DFT results

With MACE-MPA-0 (machine-learned potential), we obtain for Al2 Nb1 O12 Pb4 Ta1 in I4/mmm an average volume per atom of 12.8 Å³/atom.

Calculations on Au7 Cu3 in C2 with PET-OMat-S (machine-learned potential) yield an average volume per atom of 16.3 Å³/atom.

Calculations on Ge1 O4 Si1 in Fmmm (at 12 GPa) with rigid-ion Morse (force field) yield an average volume per atom of 17.8 Å³/atom.

Experimentally, Ti (Im-3m) has a volume of 17.68 Å³/atom (298 K, diffraction). Calculations on Ti in Im-3m with LDA yield an average volume per atom of 15.9 Å³/atom.

Calculations on Bi3Te2Se in P3m1 (-1.6% biaxial strain in the (0001) plane) with GFN1-xTB (tight binding) yield an average volume per atom of 29.2 Å³/atom.

With GGA-PBE, we obtain for Cu2 I1 La2 in P-6m2 an average volume per atom of 28.0 Å³/atom.

Experimentally, Ba2 H3 N1 O6 (P-62m) has a volume of 13.09 Å³/atom (150 K, diffraction). Calculations on Ba2 H3 N1 O6 in P-62m with MACE-MPA-0 (machine-learned potential) yield an average volume per atom of 13.8 Å³/atom.

With GGA-PBEsol, we obtain for Hf1 La1 N1 O2 in Pmma (at 6 GPa) an average volume per atom of 13.4 Å³/atom.